Simulation summary

IrGe (iridium germanide) in #198 by DFT-HSE06 => enthalpy of formation -0.29 eV per atom [experiment: IrGe (Pnma): formation enthalpy -66.21 kJ/mol, or -0.3431 eV/atom (direct synthesis calorimetry)]
GaAl$_{2}$BN$_{4}$ in #82 by SOGGA => enthalpy of formation -1.06 eV per atom
Li$_{2}$SnGeSe$_{3}$S in #8 by SevenNet-l3i5 (machine-learned potential) => enthalpy of formation -0.71 eV per atom
SrAs$_{2}$Se$_{2}$S$_{2}$ in #1 by AM05 (remark: doubtful: it includes the strain energy of another functional's geometry) => enthalpy of formation -0.62 eV per atom